DFT results

Compound	Space group	System	Method	Remark	Result	experimental value
cubic PbZrO3	Pm-3m	-	SCAN	-	electron effective mass 0.28 m₀	-
high quartz (SiO2)	-	+1.6% (11-20) biaxial strain	PBE	-	calculated E_g^dir 5.574 eV	unstrained SiO2 (P42/mnm): optical gap = 8.75 eV (single crystal, 290 K, optical absorption threshold)
WCrO6	P4/mmm	-2% biaxial strain in the (001) plane	r2SCAN	-	lattice constant a 5.126 Å; unit-cell edge length c 3.759 Å; density ρ 5.579 g/cm³; average nearest-neighbor distance 1.803 Å; minimum first-shell coordination distance d_min of W 1.865 Å; distance from tungsten to the furthest atom in its first coordination sphere 1.880 Å	-
barium aluminum zirconium oxide (BaAl2ZrO6)	P4/mmm	-	r2SCAN	-	formation energy per atom -3.22 eV per atom	-
magnesium zinc oxide (MgZn4O5)	P3m1	uniaxial strain ∥ [1-100]: +3%	rigid-ion Morse (force field)	-	volume per atom 11.8 Å³ per atom	-
cadmium manganese tantalum oxide (CdMnTa2O7)	Ima2	-	PBE+U	-	formation energy per atom -2.77 eV per atom	-
LiLaSn2O6	Fm-3m	-	PBEsol+D3(BJ)	-	electron effective mass 0.20 m₀	-
GeSn5N8	F-43m	+1.5% uniaxial strain along [001]	PBEsol	-	elastic strain energy 1.709 meV per atom; stress along the uniaxial loading direction (positive for tension) 3.019 GPa	-
yttrium manganese oxide (YMnO3)	R-3c	same cell size and shape as LaMnO3	PBE	-	net magnetization 0.80 μB/atom	YMnO3 (hexagonal, P63cm): saturation moment per atom = 0.04 μB (in a saturating field, average per Mn over oxygen-deficient strained film on Al2O3 with coexisting ferromagnetic and antiferromagnetic regions, SQUID magnetometry)
MgCoAu intermetallic	Amm2	-	PBE	-	distance from magnesium to the furthest atom in its first coordination sphere 3.133 Å	-
magnesium bismuth titanium oxide (MgBi2TiO6)	R3	-	HSEsol	doubtful: the step to a band edge, which was taken from another method's bands, may not hold here	calculated E_g^dir 3.879 eV	-
NbP	P-6m2	-	PBEsol	-	volume per atom 15.7 Å³ per atom	-
SiGe3	P6_3mc	-	LAK	doubtful: it includes the strain energy of another functional's geometry	formation energy per atom 0.04 eV per atom	-
CaNiGeH	P4/nmm	+1% biaxial strain in (100), no Poisson relaxation	PBEsol	-	density of states N(E) averaged over approximately E_F ± 0.2 eV 0.351 states/eV per atom; elastic strain energy 1.060 meV per atom; mean biaxial stress (tension positive) 1.353 GPa	-
Al2PSb	R3m	+1% (0001) biaxial strain	r2SCAN+rVV10	-	elastic strain energy 2.234 meV per atom; mean biaxial stress (tension positive) 1.461 GPa	-
cadmium sulfide (CdS)	P6_3mc	same cell size and shape as CdSe	PBE	-	calculated E_g^dir 0.778 eV	unstrained CdS (P63mc): band gap = 2.42 eV (bulk)